[PBE] IrRhCu6 [P-6m2], at 8 GPa: DOS within ~0.2 eV of EF = 0.879 states/eV per atom
[r2SCAN+rVV10] face-centered cubic tantalum metal: average volume per atom = 18.6 Å^3/atom; vs experimental value: Ta (P-421m): volume = 18.44 Å³/atom (295 K, diffraction)
[TPSS] Co2PAsSe6 [Cm] (remark: doubtful: the gap is so narrow that the bands may be crossed or inverted): theoretical minimum direct band gap = 0.429 eV
[PBEsol] Al₂ScYO₆ [I4̄2m, no. 121]: CBM effective mass = 1.04 mₑ
[PBE] NaLiTaNbO6 [R3], +3.6% biaxial strain in the (0001) plane (remark: doubtful): hole effective mass mh* harmonically averaged over directions = 2.834 mₑ
[MACE-MPA-0 (machine-learned potential)] ordered SnS₀.₂₅Se₀.₂₅Te₀.₅ [P2/m, no. 10]: softest optical mode frequency at q = 0 (negative if unstable) = -50.14 cm⁻¹
[LDA] FeNiP2Cl2 [Pm], at 6 GPa: average volume per atom = 14.1 Å^3/atom
[PET-OMat-S+D3(BJ) (machine-learned potential)] Cs3Bi7Se12 [Cm], +2% uniaxial strain along [100], other dimensions held: E(ε) − E(0) = 1.792 meV atom⁻¹, tension-positive uniaxial stress = 0.847 GPa
[PET-OMat-S (machine-learned potential)] WSnLi₂Se₆ [R3, no. 146]: formation energy = -0.52 eV/atom
[r2SCAN] L12 Al₃Lu (remark: doubtful): Fermi velocity averaged over the Fermi surface = 8.143 10⁵ m/s
[vdW-DF-C09] Al₂CuRu [Cmme, no. 67]: average volume per atom = 13.3 Å^3/atom
[SCAN] beta-AuMn: net magnetization = 0.00 μ_B/atom
[rSCAN] Mo₃W₄ [Fmm2, no. 42], uniaxially strained by +1% along [010]: average volume per atom = 15.9 Å^3/atom
[PBE] Sc₂GaLaO₆ [R3, no. 146], under biaxial strain of -3.6% in the (101̄0) plane: theoretical minimum direct band gap = 4.269 eV
[GFN1-xTB (tight binding)] WMo2S6 [P3m1], -1% uniaxial strain along [11-20] (remark: doubtful: it relaxed to a cell whose proportions differ from the given one's by over 8%): average volume per atom = 17.2 Å^3/atom
[SCAN] Ni4N [Pm-3m]: DOS within ~0.2 eV of EF = 0.792 states/eV per atom, spin polarisation near the Fermi level = -48.54 %, highest spin magnetic moment among all atomic sites = 0.873 μB
[PBE] tetragonal spinel trimanganese tetraoxide, uniaxially strained by -2.25% along [001] (remark: not the ground state): average lateral strain = 0.636 %
[r2SCAN] RbCdBr3 [Pm-3m]: theoretical minimum direct band gap = 1.900 eV
[r2SCAN] Al₄CuRu [Cmmm, no. 65], under biaxial strain of -1% in the (100) plane: a-axis length = 4.442 Å, lattice parameter b = 8.384 Å, c-axis lattice parameter = 4.418 Å, density ρ = 5.501 g/cm3, average nearest-neighbor distance = 2.572 Å, shortest bond length from Al to its first coordination sphere = 2.559 Å
[PBEsol] SnSi₆C₇ [R3m, no. 160], uniaxially strained by +1.2% along [0001]: a-axis length = 3.145 Å, c-axis lattice parameter = 54.94 Å, density ρ = 3.931 g/cm3, average nearest-neighbor distance = 1.909 Å, shortest bond length from Si to its first coordination sphere = 1.855 Å, longest Si bond length in the first coordination shell = 1.924 Å
[PBE] LaSi₂TaO₈ [I4̄m2, no. 119], at p = 7.5 GPa: average volume per atom = 11.6 Å^3/atom
[Stillinger-Weber (force field)] ordered Zn₀.₅Hg₀.₅S₀.₅Se₀.₅ [R3m, no. 160], under biaxial strain of -1% in the (0001) plane: average volume per atom = 23.7 Å^3/atom
[PBE+D3(BJ)] orthorhombic SiS2 [Ibam]: a-axis length = 5.391 Å, lattice parameter b = 9.544 Å, c-axis lattice parameter = 5.520 Å, density ρ = 2.156 g/cm3, average nearest-neighbor distance = 2.140 Å, minimum Si–neighbor distance d_min = 2.140 Å; vs experimental value: a = 5.564 Å (structure determination, on the paper's own axes), density = 2020 kg/m³, or 2.02 g/cm³ (298 K)
[PBE] ordered In₀.₅Al₀.₅ [Cmmm, no. 65]: DOS within ~0.2 eV of EF = 0.465 states/eV per atom, Fermi velocity averaged over the Fermi surface = 14.47 10⁵ m/s